Computed values

Compound  Symmetry  System  experiment  Method  Remark  Result
Ni$_3$Cu$_2$  R$\bar{3}$m  -  -  RPA@PBEsol  doubtful: it includes the strain energy of another functional's geometry  formation energy -0.02 eV per atom
Nb$_6$Ni$_3$Pt  Amm2  at 8 GPa  -  r²SCAN  -  density of states within about 0.2 eV of the Fermi level 0.665 states/eV per atom
Nb$_3$VPt$_8$  Immm  -  -  AM05  -  density of states within about 0.4 eV of the Fermi level 0.585 states/eV per atom
cadmium(II) sulfide  R$\bar{3}$m  -  CdS (F-43m): volume 24.81 Å³/atom (diffraction)  HSE06+D3  -  volume 25.4 Å³ per atom